Compound; Symmetry; Theory; Volume per atom [Å^3/atom]; lab value
Au3CuIn; P21/c; DFT-PBEsol; 16.8; -
NiCd3; Pm-3m; DFT-PBEsol; 17.2; -
lead titanium oxide; P21/m; rVV10; 14.3; PbTiO3 (P4mm): volume = 12.63 Å³/atom (diffraction)
Mg2Sn2GeO8; C2; WC; 12.1; -
RbNbS3; Cmc21; DFT-PBEsol; 25.1; -
RbBeCl3; Cmc21; DFT-PBEsol; 26.3; -
AlSeCl; P3m1; PET-MAD-S 1.6+D3(BJ) (machine-learned potential); 25.7; -
Sc2IrNi2Pt; C2/m; PET-OMat-S (machine-learned potential); 15.4; -